Calculated properties

LiBiBr4, sheet, -0.5% in-plane biaxial strain by HSE06 hybrid DFT → ionisation energy 7.57 eV
AlV2O4 (Fd-3m, No. 227), relaxed from Imma by r²SCAN+rVV10 (remark: not the ground state) → net magnetization 0.71 Bohr magnetons per atom
PtPdSnSi (Pmc21) by PET-OMat-S (machine-learned potential) → atomic volume 17.9 A^3/atom
marcasite-type RuTe2 (Pnnm, No. 58), uniaxial strain ε = +3.6% along [100] by DFT (PBE) (remark: without LO-TO splitting) → ω_max(Γ) 226 cm^-1 [experimental value: unstrained RuTe2 (Pa-3): highest zone-centre phonon 247 cm⁻¹ (single crystal, 80 K, far-infrared reflectance peak)]